How well do first-principles methods describe Mg2SiO4 (Pnma)?

Formation energy. Calculations give -2.799 eV/atom with r2SCAN. Measurements give -2176.9 kJ/mol, or -3.2232 eV/atom (formation enthalpy, forsterite, 298 K), -2177 kJ/mol, or -3.223 eV/atom (formation enthalpy, 298 K, Kubaschewski's thermochemical tables), -2178.5 kJ/mol, or -3.2255 eV/atom (formation enthalpy, forsterite, 298 K) and -2170.4 kJ/mol, or -3.2135 eV/atom (formation enthalpy, olivine, 298.15 K).